Calculated properties

DD-RSH-CAM run on HgInTeI (P3m1, No. 156), ε_biax = +0.8% in the (0001) plane finished: calculated min. direct gap = 1.549 eV
HSE06 run on WO2F2 (Cmcm) finished: calculated min. direct gap = 5.243 eV
HSE06 run on GaAl₄BP₆ (P3m1, No. 156) finished: calculated min. direct gap = 1.690 eV, hole effective mass mh* harmonically averaged over directions = 0.365 m_0
PBE0 run on Li₂CsAsI₆ (R3̄, No. 148) finished: calculated min. direct gap = 4.155 eV
CAM-B3LYP run on Al₄SiC₄ (P6₃mc, No. 186) finished: calculated min. direct gap = 5.920 eV; vs lab value: smallest direct gap 3.2 eV (hexagonal wurtzite-type Al4SiC4, phase modulated spectroscopic ellipsometry)
TASK run on Rn (Im-3m), at 3 GPa finished: calculated min. direct gap = 7.700 eV
DD-PBE0 run on YScC₃N₆ (Cm, No. 8) finished: calculated min. direct gap = 3.752 eV, median optical transition energy = 8.161 eV
BLYP run on LaAsO4 (I41/amd), -1% biaxial strain in the (001) plane finished: calculated min. direct gap = 4.132 eV
r²SCAN run on Mg2Zn3Te2O3 (P1) finished: calculated min. direct gap = 1.255 eV
HSE06 run on In₄B₃P₇ (Imm2, No. 44), at p = 6 GPa finished: calculated min. direct gap = 1.077 eV
r²SCAN+D3(BJ) run on β-krypton difluoride, at p = 4 GPa finished: calculated min. direct gap = 3.394 eV
AM05 run on CaLa2TiO6 (R-3) finished: calculated min. direct gap = 3.411 eV
PBEsol run on AgF₂H (R3̄m, No. 166), ε_biax = +1% in the (0001) plane finished: calculated min. direct gap = 1.403 eV
PBEsol run on thortveitite-type scandium pyrogermanate finished: calculated min. direct gap = 4.399 eV
HSE06+D3(BJ) run on C₈H₁₀ClN₃O (P1̄, No. 2), at p = 1 GPa finished: calculated min. direct gap = 3.721 eV
SCAN run on Pb₂Y₂ZnW₂O₁₂ (R3̄, No. 148), ε_biax = -0.5% in the (0001) plane finished: calculated min. direct gap = 2.948 eV